Simulation summary

Q: What does Boltzmann equation in r2SCAN+U give for BaCoTeO6 (P312)?
A: The relative contribution of phonon coherences to the lattice thermal conductivity at 300 K (BTE, r2SCAN+U) is 3.00 %, the r2SCAN+U Boltzmann-transport phonon thermal conductivity anisotropy factor (highest/lowest direction) at T = 300 K is 1.93 and the mean relative phonon linewidth at 300 K (BTE, r2SCAN+U) is 1.40 %.

Task: estimate the Boltzmann equation in r2SCAN+U result for NaCoO2 (P63mc).
Answer: relative contribution of phonon coherences to the lattice thermal conductivity at 300 K (BTE, r2SCAN+U) 0.00 %, r2SCAN+U Boltzmann-transport phonon thermal conductivity anisotropy factor (highest/lowest direction) at T = 300 K 4.54, minimum over directions of the lattice thermal conductivity κl at 300 K from Boltzmann transport using r2SCAN with a Hubbard U correction 10.70 W m-1 K-1, mean relative phonon linewidth at 300 K (BTE, r2SCAN+U) 0.70 %, directionally averaged κL at 300 K (BTE, r2SCAN+U) 35.95 W m-1 K-1 and κl,avg at T = 300 K and grain size d = 20 nm from r²SCAN+U 13.5 W m-1 K-1
Experiment gives NaCoO2 (R-3m) a thermal conductivity of 37 W/(m K) (in the basal plane, 300 K).

Q: What does Boltzmann equation in r2SCAN+U give for orthorhombic YTiO3?
A: The relative contribution of phonon coherences to the lattice thermal conductivity at 300 K (BTE, r2SCAN+U) is 8.68 % and the mean relative phonon linewidth at 300 K (BTE, r2SCAN+U) is 1.95 %.

Q: What does Boltzmann equation in r2SCAN+U give for VO(AsO4) (Cc)?
A: The relative contribution of phonon coherences to the lattice thermal conductivity at 300 K (BTE, r2SCAN+U) is 9.71 %, the ratio of the largest to the smallest principal lattice thermal conductivity at 300 K in r2SCAN with a Hubbard U correction is 2.4, the smallest principal value of the r2SCAN+U lattice thermal conductivity tensor at 300 K is 2.61 W m-1 K-1, the mean phonon Γ/ω (r2SCAN+U, 300 K) is 2.1 % and the directionally averaged κL at 300 K (BTE, r2SCAN+U) is 3.98 W m-1 K-1.

Task: estimate the Boltzmann equation in r2SCAN+U result for VO (Cmcm).
Answer: relative contribution of phonon coherences to the lattice thermal conductivity at 300 K (BTE, r2SCAN+U) 0.85 % and mean relative phonon linewidth at 300 K (BTE, r2SCAN+U) 0.63 %

Q: What does Boltzmann equation in r2SCAN+U give for CaCuO2 (P4/mmm)?
A: The relative contribution of phonon coherences to the lattice thermal conductivity at 300 K (BTE, r2SCAN+U) is 4.00 % and the mean relative phonon linewidth at 300 K (BTE, r2SCAN+U) is 3.10 %.

Task: estimate the Boltzmann equation in r2SCAN+U result for Ca2W3O8 (Cm).
Answer: relative contribution of phonon coherences to the lattice thermal conductivity at 300 K (BTE, r2SCAN+U) 1.89 %, r2SCAN+U Boltzmann-transport phonon thermal conductivity anisotropy factor (highest/lowest direction) at T = 300 K 1.86, minimum over directions of the lattice thermal conductivity κl at 300 K from Boltzmann transport using r2SCAN with a Hubbard U correction 7.25 W m-1 K-1, mean phonon Γ/ω (r2SCAN+U, 300 K) 1.1 % and average lattice thermal conductivity at 300 K (r2SCAN+U) 10.63 W m-1 K-1

Task: estimate the Boltzmann equation in r2SCAN+U result for V2SiO4 (Pmma).
Answer: relative contribution of phonon coherences to the lattice thermal conductivity at 300 K (BTE, r2SCAN+U) 2.45 % and mean relative phonon linewidth at 300 K (BTE, r2SCAN+U) 0.64 %

Q: What does Boltzmann equation in r2SCAN+U give for WSi2O6 (C2/c)?
A: The relative contribution of phonon coherences to the lattice thermal conductivity at 300 K (BTE, r2SCAN+U) is 7.00 % and the mean relative phonon linewidth at 300 K (BTE, r2SCAN+U) is 1.70 %.

Q: What does Boltzmann equation in r2SCAN+U give for Mn2Ge3O8 (C2/m)?
A: The relative contribution of phonon coherences to the lattice thermal conductivity at 300 K (BTE, r2SCAN+U) is 3.78 % and the mean phonon Γ/ω (r2SCAN+U, 300 K) is 1.7 %.

Task: estimate the Boltzmann equation in r2SCAN+U result for FeSbO4 (Pbcn).
Answer: relative contribution of phonon coherences to the lattice thermal conductivity at 300 K (BTE, r2SCAN+U) 5.38 % and mean relative phonon linewidth at 300 K (BTE, r2SCAN+U) 1.56 %

Task: estimate the Boltzmann equation in r2SCAN+U result for Co3Mn7O11 (P1).
Answer: relative contribution of phonon coherences to the lattice thermal conductivity at 300 K (BTE, r2SCAN+U) 20.97 % and mean relative phonon linewidth at 300 K (BTE, r2SCAN+U) 4.01 %

Q: What does Boltzmann equation in r2SCAN+U give for BaMnFeF7 (P21/c)?
A: The relative contribution of phonon coherences to the lattice thermal conductivity at 300 K (BTE, r2SCAN+U) is 47.22 % and the mean phonon Γ/ω (r2SCAN+U, 300 K) is 5.3 %.

Q: What does Boltzmann equation in r2SCAN+U give for Cs3CuO3 (P21/c)?
A: The relative contribution of phonon coherences to the lattice thermal conductivity at 300 K (BTE, r2SCAN+U) is 45.00 %, the r2SCAN+U Boltzmann-transport phonon thermal conductivity anisotropy factor (highest/lowest direction) at T = 300 K is 1.28, the minimum over directions of the lattice thermal conductivity κl at 300 K from Boltzmann transport using r2SCAN with a Hubbard U correction is 0.46 W m-1 K-1, the mean relative phonon linewidth at 300 K (BTE, r2SCAN+U) is 5.30 % and the average lattice thermal conductivity at 300 K (r2SCAN+U) is 0.52 W m-1 K-1.

Q: What does Boltzmann equation in r2SCAN+U give for Ga4V2O9 (P-3c1)?
A: The relative contribution of phonon coherences to the lattice thermal conductivity at 300 K (BTE, r2SCAN+U) is 16.85 % and the mean phonon Γ/ω (r2SCAN+U, 300 K) is 2.9 %.

Task: estimate the Boltzmann equation in r2SCAN+U result for TiTaVO6 (Pc).
Answer: relative contribution of phonon coherences to the lattice thermal conductivity at 300 K (BTE, r2SCAN+U) 17.98 % and mean phonon Γ/ω (r2SCAN+U, 300 K) 2.4 %